{"compound": "Ti4NbGa3", "space_group": "I4/mmm", "method": "SG4", "calculated bandgap energy [eV]": 0.00}
{"compound": "NaSbSeTe", "space_group": "R3m", "method": "HSE06", "calculated bandgap energy [eV]": 1.29}
{"compound": "Pb7SnS6Se2", "space_group": "P2/m", "system": "+3% biaxial strain in the (100) plane", "method": "PBE0", "calculated bandgap energy [eV]": 1.09}
{"compound": "monoclinic copper germanium sulfide", "system": "+2.25% shear strain between [001] and [010]", "lab value": "unstrained Cu2GeS3 (Cc): band gap = 1.59 eV (exciton photoluminescence)", "method": "HSE06", "calculated bandgap energy [eV]": 1.44}
{"compound": "NaFeO6I", "space_group": "P312", "system": "at 5 GPa", "method": "r2SCAN", "calculated bandgap energy [eV]": 0.59}
{"compound": "ordered Mg0.75Zn0.25Ge2O5", "space_group": "Pm", "method": "HSE06", "calculated bandgap energy [eV]": 4.48}
{"compound": "Pt6PbAl", "space_group": "P4/mmm", "method": "SCAN", "calculated bandgap energy [eV]": 0.00}
{"compound": "CuHg2AlTe4", "space_group": "Pmn21", "system": "-2% uniaxial strain along [100]", "method": "evGW@r2SCAN", "calculated bandgap energy [eV]": 0.59}
{"compound": "layered lithium titanium disulfide", "space_group": "P-3m1", "method": "HSE06", "calculated bandgap energy [eV]": 0.00}
{"compound": "CoNi3", "space_group": "P-6m2", "system": "+1.5% biaxial strain in the (0001) plane", "method": "HSE06", "calculated bandgap energy [eV]": 0.00}
{"compound": "krypton", "space_group": "Fm-3m", "system": "+3% biaxial strain in the (111) plane, other dimensions held", "lab value": "unstrained Kr (solid): band gap = 11.6 eV (direct)", "method": "HSE06+D3", "calculated bandgap energy [eV]": 8.61}
{"compound": "CsAlSe2", "space_group": "Immm", "system": "at 8 GPa", "method": "revTPSS", "calculated bandgap energy [eV]": 2.26}
{"compound": "ordered Mg0.5Zn0.5HfPt2", "space_group": "R-3m", "method": "optB88-vdW", "calculated bandgap energy [eV]": 0.00}
{"compound": "Al5PSb4", "space_group": "I-4", "method": "optB88-vdW", "calculated bandgap energy [eV]": 1.32}
{"compound": "zinc aluminate spinel", "method": "HSE06", "calculated bandgap energy [eV]": 5.95}
{"compound": "Ba2HfSe4", "space_group": "P21/m", "system": "+3.38% shear strain between [100] and [010]", "method": "r2SCAN", "calculated bandgap energy [eV]": 2.55}
{"compound": "Ni4CoCu3O8", "space_group": "R-3m", "method": "PBEsol", "calculated bandgap energy [eV]": 0.00}
{"compound": "Fe3MnNi12", "space_group": "P4/mmm", "method": "HSE06", "calculated bandgap energy [eV]": 0.00}
{"compound": "cubic barium titanate", "space_group": "Pm-3m", "system": "at 16 GPa", "lab value": "BaTiO3 (Pm-3m) at ambient pressure: band gap = 3.41 eV (thermal gap from high-temperature equilibrium conductivity (above 600 C), conductivity minimum vs PO2)", "method": "B3LYP", "calculated bandgap energy [eV]": 3.73}
{"compound": "CFN", "space_group": "Pmmn", "method": "DD-r2SCANH", "calculated bandgap energy [eV]": 10.79}
{"compound": "Hg8Ge", "space_group": "I4/mmm", "method": "PBEsol", "calculated bandgap energy [eV]": 0.00}
{"compound": "Ni2CuGa", "space_group": "P4/mmm", "system": "on the lattice of Ni2CuSn", "method": "HSE06", "calculated bandgap energy [eV]": 0.00}
{"compound": "tantalum tetrafluoride", "space_group": "I4/mmm", "method": "r2SCAN+rVV10", "calculated bandgap energy [eV]": 0.00}
{"compound": "ordered Hf0.5Zr0.5O2", "space_group": "I41/a", "method": "HSE06@PBE", "calculated bandgap energy [eV]": 6.28}
{"compound": "ordered PbZn2S0.5Se2.5", "space_group": "P3m1", "method": "HSE06", "calculated bandgap energy [eV]": 1.03}
{"compound": "VAgZn6", "space_group": "P4/mmm", "method": "r2SCAN", "calculated bandgap energy [eV]": 0.00}
{"compound": "La6Cu2ZnAg3", "space_group": "I4mm", "method": "r2SCAN", "calculated bandgap energy [eV]": 0.00}
{"compound": "CoAg7", "space_group": "I4/mmm", "method": "HSE06", "calculated bandgap energy [eV]": 0.00}
{"compound": "HfCdMg2", "space_group": "P4/mmm", "system": "on the lattice of TiCdMg2", "method": "HSE12+SOC", "calculated bandgap energy [eV]": 0.00}
{"compound": "Sc4In3N7", "space_group": "I4/mmm", "system": "at 12 GPa", "method": "HSE06", "calculated bandgap energy [eV]": 1.43}
{"compound": "Nb2Ru7Co", "space_group": "P3m1", "method": "HSE06", "calculated bandgap energy [eV]": 0.00}
{"compound": "Ag3PO4", "space_group": "P-43n", "system": "+1.6% uniaxial strain along [001], other dimensions held", "method": "HSE06", "calculated bandgap energy [eV]": 1.78}